First-principles data

* Li2NiO8W2 in P-1, under biaxial strain of -1% in the (010) plane: LDA+U maximum spin magnetic moment on a single atom 1.770 μB [expt.: unstrained Li2NiO8W2 (triclinic, P-1): ordered moment 1.8 μB (for Ni, 1.5 K, neutron powder diffraction)]
* AlN2Sc in C2/m, under biaxial strain of -1.6% in the (010) plane: DFT-LDA E_strain 8.768 meV/atom, mean in-plane stress σ∥ (positive = tensile) -9.388 GPa
* O4TiW in Pmn21: LDA (VWN) DOS near EF (about ±0.4 eV) 0.419 states/eV per atom
* body-centered cubic gold: DFT (PBEsol) average volume per atom 17.0 A^3/atom [expt.: Au (Fm-3m): volume 16.88 Å³/atom (293 K, diffraction)]
* SSeZn2 in R3m, +1.6% axial strain along [0001] at fixed cross-section: DFT (PBEsol) softest optical mode frequency at q = 0 (negative if unstable) 62.31 1/cm, mean electronic dielectric constant ε∞ 6.764
* defect chalcopyrite cadmium gallium telluride in I-4, under biaxial strain of +3.6% in the (001) plane: DFT (PBEsol) theoretical E_gap 1.08 eV
* barium monoferrite (BaFe2S4) in I4/m, +1% uniaxial strain along [100]: DFT (PBE) lattice parameter c 5.212 Å, crystal density 3.980 g/cm^3, mean nearest-neighbour distance 2.364 Å, distance from sulfur to the closest atom in its first coordination shell 2.203 Å, maximum first-shell bond length around sulfur 2.205 Å, average transverse strain -0.324 % [expt.: unstrained BaFe2S4 (β, I4/m): a = 7.678, c = 5.292 Å]
* Ba4Fe3F14 in P-62m: r2SCAN meta-GGA maximum spin magnetic moment on a single atom 3.680 μB
* hafnium silicate (HfSiO4) in Imm2: HSEsol theoretical E_gap 6.43 eV [expt.: HfSiO4 (amorphous): band gap 6.0 eV]
* CCrMoN in Cm: DFT (PBEsol) ⟨d⟩ from the Mo site to its 6 NNs 2.154 Å
* silver sulfide (Ag2S) in Cmcm, under biaxial strain of -1.5% in the (001) plane: DFT-LDA E_strain 3.075 meV/atom, mean in-plane stress σ∥ (positive = tensile) -1.859 GPa
* Al2As3Ga in P3m1, under biaxial strain of +2% in the (11-20) plane: r2SCAN meta-GGA out-of-plane strain normal to (11-20) -1.006 %
* CoFe2Ni in Pmmm, under biaxial strain of +2% in the (100) plane: EAM (force field) average volume per atom 11.7 A^3/atom
* Al2Nb3Rh6Ti in P-3m1: PET-OMat-S (machine-learned potential) average volume per atom 15.4 A^3/atom
* PtSe6Sn2 in P-3m1, uniaxial strain ε = +1.2% along [11-20]: DFT-LDA E_strain 0.808 meV/atom, tension-positive uniaxial stress 0.917 GPa
* PbSi4C5 in P3m1: DFT (PBEsol) (remark: doubtful: it includes the strain energy of another functional's geometry) formation enthalpy 0.24 eV/atom
* Ru5Co in P-3m1: DFT (PBE) unit-cell edge length a 2.706 Å, lattice parameter c 25.29 Å, crystal density 11.69 g/cm^3, mean nearest-neighbour distance 2.610 Å
* NiPd in R-3m, under biaxial strain of +1% in the (0001) plane: DFT-LDA DOS near EF (about ±0.2 eV) 1.626 states/eV per atom, average Fermi velocity 2.885 10⁵ m/s, DOS spin polarization near EF -71.12 %, maximum spin magnetic moment on a single atom 0.757 μB, E_strain 2.883 meV/atom, mean in-plane stress σ∥ (positive = tensile) 3.848 GPa
* copper magnesium tin sulfide (Cu2MgSnS4) in P-3m1: AM05 average volume per atom 22.4 A^3/atom
* AlGaO3 in R-3, under biaxial strain of +1.5% in the (0001) plane: DFT (PBEsol) out-of-plane strain normal to (0001) -0.925 %
* CoCuZr2 in Pm, uniaxial strain ε = -0.75% along [001]: DFT (PBEsol) DOS near EF (about ±0.2 eV) 0.902 states/eV per atom, average Fermi velocity 2.306 10⁵ m/s
* Li4CaMgSi2 in R3m, +2% biaxial strain in the (0001) plane: DFT (PBEsol) average volume per atom 17.7 A^3/atom
* layered LiCoO2 in R-3m: DFT (PBE) (remark: doubtful) theoretical E_gap 0.91 eV
* Fe2CoPt5 in P4/mmm: EAM (force field) (remark: without LO-TO splitting) maximum zone-center phonon frequency (no LO-TO splitting) 227 1/cm
* O6PbSrZr2 in I-42m, +3% axial strain along [100] at fixed cross-section: DFT (PBEsol) mean nearest-neighbour distance 2.208 Å, distance from oxygen to the closest atom in its first coordination shell 2.088 Å, maximum first-shell bond length around oxygen 2.119 Å
* BaCaO6Zr2 in Imm2, uniaxial strain ε = -2.25% along [100]: rigid-ion Morse (force field) average volume per atom 13.9 A^3/atom
* C14 Mn2Ti: DFT (PBE) unit-cell edge length a 4.737 Å, lattice parameter c 7.833 Å, crystal density 6.884 g/cm^3, mean nearest-neighbour distance 2.473 Å, distance from manganese to the closest atom in its first coordination shell 2.288 Å, maximum first-shell bond length around manganese 2.448 Å [expt.: a = 4.826, c = 7.924 Å (MgZn2 type (C14))]
* palladium (Pd): r2SCAN meta-GGA c44 64.15 GPa, Hill-averaged Poisson ratio 0.394, polycrystalline longitudinal sound velocity 4.552 km/s, S-wave velocity of the polycrystalline material 1.901 km/s, ΘD (elastic) 259.9 K [expt.: C44 71.37 GPa (single crystal, 293 K, ultrasonic), Poisson's ratio 0.394 (fcc), longitudinal speed of sound 4540 m/s (fcc, 293 K), transverse speed of sound 1900 m/s (fcc), Debye temperature 274 K (fcc)]
* Bi2Se in P-3m1, under biaxial strain of -1.2% in the (10-10) plane: DFT (PBEsol) (remark: doubtful) DOS near EF (about ±0.4 eV) 0.447 states/eV per atom
* CaPbTe2 in P4/mmm, under biaxial strain of +0.8% in the (001) plane: DFT (PBE) softest optical mode frequency at q = 0 (negative if unstable) 25.33 1/cm
* In3AlO6 in R3: DFT (PBE) (remark: doubtful: it includes the strain energy of another functional's geometry) formation enthalpy -1.93 eV/atom
* Al4Ni2W3 in C222: PET-OMat-S (machine-learned potential) average volume per atom 14.4 A^3/atom